Calculated properties

When ordered W$_{0.5}$Mo$_{0.5}$SeTe [P3m1, No. 156] (under uniaxial strain of -0.8% in the [1-100] direction) is calculated with rev-vdW-DF2, the strain energy is 0.730 meV/atom and the uniaxial stress (tension positive) is -1.212 GPa.
We ran PBE+D3(BJ) on nevskite (BiSe) (biaxial ε$_∥$ = -0.8%, (0001) plane) and found that its a is 4.184 Å, its lattice constant c is 22.82 Å, its crystal density is 8.294 g/cm³, its mean nearest-neighbour (NN) spacing is 2.926 Å, its d$_{min}$(Se–first shell) is 2.863 Å and its d$_{max}$ from Se to its first coordination shell is 3.079 Å. Measurements on unstrained BiSe (P-3m1) find a = 5.99 Å (298 K) and a density of 7.98 g/cm³.
We ran DFT-PBEsol on Hf2ZrGeSe8 [No. 160] and found that its N(E) within ~0.4 eV of E$_F$ is 0.334 states/eV per atom.
We ran DFT-PBEsol on LiNbO$_3$ [Pna2$_1$, No. 33] and found that its ΔE (vs. Pm-3m phase) is -138.2 meV/atom.
When MgZn$_3$SnO$_6$ [R3m, No. 160] (under uniaxial strain of +1% in the [1-100] direction) is calculated with SevenNet-l3i5 (machine-learned potential), the strain energy is 0.433 meV/atom and the uniaxial stress (tension positive) is 1.123 GPa.
When TaMo$_2$N$_3$ [P-6m2, No. 187] is calculated with DFT-PBEsol, the a is 2.855 Å, the lattice constant c is 17.10 Å, the crystal density is 11.41 g/cm³, the mean nearest-neighbour (NN) spacing is 2.172 Å, the d$_{min}$(N–first shell) is 2.155 Å and the d$_{max}$ from N to its first coordination shell is 2.210 Å.
When Hf$_7$CN$_6$ [R-3m, No. 166] (biaxial ε$_∥$ = +2%, (0001) plane) is calculated with SCAN, the N(E) within ~0.4 eV of E$_F$ is 0.282 states/eV per atom.
We ran DFT-PBE on CrBi$_2$SnO$_6$ [R3, No. 146] (remark: doubtful: it includes the strain energy of another functional's geometry) and found that its formation energy from the elements is -1.40 eV/atom.
When ordered Ga$_{0.5}$In$_{1.5}$O$_3$ [Cm, No. 8] (biaxial ε$_∥$ = +0.8%, (001) plane) is calculated with PET-OMAD-S (machine-learned potential), the volume is 12.5 Å3/atom.
When NiMn$_2$Se$_4$ [Fd-3m, No. 227] (under uniaxial strain of +0.75% in the [001] direction) is calculated with SevenNet-0 (machine-learned potential), the strain energy is 0.213 meV/atom and the uniaxial stress (tension positive) is 0.498 GPa.
When AuAlAsI [R3m, No. 160] is calculated with DFT-PBE, the calculated band gap is 0.88 eV.
When Ga$_2$AlN$_3$ [P3m1, No. 156] is calculated with DFT-r2SCAN, the harmonic mean of the directional hole effective masses is 0.630 m_0.
We ran DFT (LDA) on SnSb2Te4 [R-3m] and found that its volume is 31.4 Å3/atom. In experiments on SnSb2Te4 (R-3m), the volume is 31.94 Å³/atom (diffraction).
We ran DFT (LDA) on MgPb$_2$S$_3$ [Pmn2$_1$, No. 31] and found that its calculated band gap is 0.80 eV.
When CeYLu2O6 [R32] is calculated with DFT-PBEsol, the formation energy from the elements is -3.53 eV/atom.
When cotunnite-type SrH$_2$ [Pnma, No. 62] (biaxial ε$_∥$ = -3.6%, (001) plane) is calculated with HSE06@PBE, the calculated E$_g$^dir is 4.912 eV.
We ran DFT-r2SCAN on ordered Cd$_{0.5}$Zn$_{0.5}$S$_{0.75}$Se$_{0.25}$ [P3m1, No. 156] and found that its effective mass of electrons is 0.16 m_0.
We ran PBE+SOC on a two-dimensional structure of SnSSe (ε$_{biax}$ = +3% in plane) (remark: doubtful) and found that its ionization energy is 6.24 eV.
We ran DFT-PBE on Zr$_2$TiSiO$_8$ [Cmmm, No. 65] and found that its volume is 11.2 Å3/atom.
When PtIrGe [F-43m, No. 216] is calculated with PET-OMat-S (machine-learned potential), the formation energy from the elements is -0.27 eV/atom.
When ordered In$_{0.25}$Ga$_{0.75}$P [Cm, No. 8] (biaxial ε$_∥$ = +3.6%, (100) plane) is calculated with DFT-PBEsol, the effective mass of electrons is 0.11 m_0.
When Bi$_4$Mn$_3$FeO$_{12}$ [R3, No. 146] is calculated with PBE+U, the maximum local spin moment is 4.230 μB.
When NbPt$_2$Te$_6$ [C2/m, No. 12] is calculated with PBE+D3(BJ), the N(E) within ~0.2 eV of E$_F$ is 0.732 states/eV per atom.
We ran DFT-PBE on ordered In$_{0.25}$Ga$_{0.75}$Sb [R3m, No. 160] (under an applied pressure of 8 GPa) and found that its lowest Γ-point phonon frequency excluding acoustic modes (imaginary reported as negative) is 14.15 cm^-1.
When CuAl$_5$ [P-3m1, No. 164] (-4.5% strain along [0001], no Poisson relaxation) is calculated with DFT-r2SCAN, the lowest Γ-point phonon frequency excluding acoustic modes (imaginary reported as negative) is 37.09 cm^-1.
When Fe$_9$Pt$_2$Pd [P4/mmm, No. 123] (biaxial ε$_∥$ = +3%, (100) plane) is calculated with DFT-PBE, the N(E) within ~0.4 eV of E$_F$ is 1.027 states/eV per atom, the near-E$_F$ spin polarization is -57.05 %, the maximum local spin moment is 2.810 μB, the strain energy is 0.194 meV/atom and the mean in-plane stress (negative in compression) is 0.189 GPa.
When RuCo$_2$PdSi$_8$ [Pmmm, No. 47] is calculated with optB86b-vdW (remark: doubtful: it includes the strain energy of another functional's geometry), the formation energy from the elements is -0.35 eV/atom.
When K$_4$ZrCO$_6$ [Imm2, No. 44] is calculated with CHGNet 0.3.0 (machine-learned potential), the K$_0$ is 33 GPa.
We ran DFT-r2SCAN on TiGeN$_2$O [Cc, No. 9] and found that its effective mass of electrons is 2.16 m_0.
When Al2AsSb [P-4m2] is calculated with DFT-HSE06, the calculated band gap is 1.44 eV.
When CoAg$_2$Cu [Pmm2, No. 25] is calculated with WC, the net magnetization is 0.40 μB/atom.
When WSSe [P-6m2, No. 187] (ordered P-6m2 structure with 35% unlike-atom pairs) is calculated with PBE+D3(BJ), the volume is 18.6 Å3/atom.